Computed values

monoclinic BaGaThN₃ (space group P2₁/m); r²SCAN; m_h* along b: 0.66 m_e; hole effective mass at 4° from the c axis: 0.96 m_e; valence-band hole effective mass at an angle of 4° to the reciprocal axis a*: 6.1 m_e
triclinic C₄H₄O₂ (space group P-1); r²SCAN+rVV10; cell volume per atom: 9.6 Å^3/atom [measured: volume = 9.67 Å³/atom (298 K, diffraction)]
LaMoO4 (space group C2/c); r²SCAN+U; mean atoms-in-molecules (AIM) charge on La: 2.24 e; mean atoms-in-molecules (AIM) charge on Mo: 2.58 e; mean atoms-in-molecules (AIM) charge on O: -1.20 e
trigonal C₆H₁₈Cl₂N₁₈NiO₄ (space group P3); r²SCAN+rVV10; minimum nitrogen–hydrogen bond distance d_min: 1.02 Å; minimum carbon–hydrogen bond distance d_min: 1.08 Å; minimum carbon–nitrogen bond distance d_min: 1.30 Å; minimum oxygen–chlorine bond distance d_min: 1.45 Å; minimum nickel–nitrogen bond distance d_min: 2.02 Å; minimum hydrogen–chlorine bond distance d_min: 2.24 Å
monoclinic ordered ZnGa₂.₅Al₂.₅ (space group C2/m); r²SCAN; E_form: 0.12 eV per atom
monoclinic SrY₃Fe₄O₁₂ (space group Pm); r²SCAN+U; stiffness coefficient c46: -1.3 GPa
rhombohedral SrMgRhCu (space group R3m); r²SCAN; Cu quadrupolar coupling constant C_Q (absolute value): 30.2 MHz; highest-frequency Cu NQR line: 15.1 MHz
tetragonal SrNi₄B₄ (space group P4₂/n); r²SCAN; B–B nearest-neighbor distance: 1.76 Å; minimum nickel–boron bond distance d_min: 2.00 Å; minimum strontium–boron bond distance d_min: 2.85 Å
triclinic C₅H₆Br₂S₅ (space group P-1); r²SCAN+rVV10; stiffness coefficient c11: 19.3 GPa; stiffness coefficient c12: 1.2 GPa; stiffness coefficient c13: 4.9 GPa; stiffness coefficient c22: 29.2 GPa; stiffness coefficient c23: 5.0 GPa; stiffness coefficient c33: 26.2 GPa
triclinic CuAl₂O₄ (space group P1); r²SCAN+U; cell volume per atom: 9.4 Å^3/atom [measured: CuAl2O4 (Fd-3m): volume = 9.40 Å³/atom (diffraction)]
orthorhombic La₂PdPt₂ (space group Immm); r²SCAN; partial DOS of La 5d states at E_F per eV and La atom: 0.69; partial DOS of La 4f states at E_F per eV and La atom: 0.067; partial DOS of Pd 4d states at E_F per eV and Pd atom: 0.16; partial DOS of Pt 5d states at E_F per eV and Pt atom: 0.18
tetragonal BaCa₄Co₂N₄ (space group P4/ncc); r²SCAN shifted to the HSE06 gap; static refractive index n(0): 2.55; clamped-ion dielectric permittivity ε(∞): 6.53; refractive index n (λ = 589 nm): 2.92; long-wavelength Δn: 0.006; Δn at 589 nm: 0.034; direct absorption onset at α = 1 μm⁻¹: 1.77 eV
tetragonal V₃Ni₁₂Al (space group P4/mmm); r²SCAN; cell volume per atom: 10.9 Å^3/atom
Sc3Mg2Ni3 (space group P63/mcm); r²SCAN; CIELAB lightness L*: 79; a* value: 3; b* coordinate in CIELAB colour space: 2; chroma in the CIE L*a*b* colour space: 3
hexagonal Sc₆FeBi₂ (space group P-62m); r²SCAN; imaginary part of the dielectric constant due to interband transitions at 3 eV: 12; imaginary part of the dielectric constant due to interband transitions at 5 eV: 8.7
trigonal TiVBr₆ (space group P-31m); r²SCAN+U+rVV10; ab-plane effective electron mass: 31 m_e; electron m* (∥ c): 0.73 m_e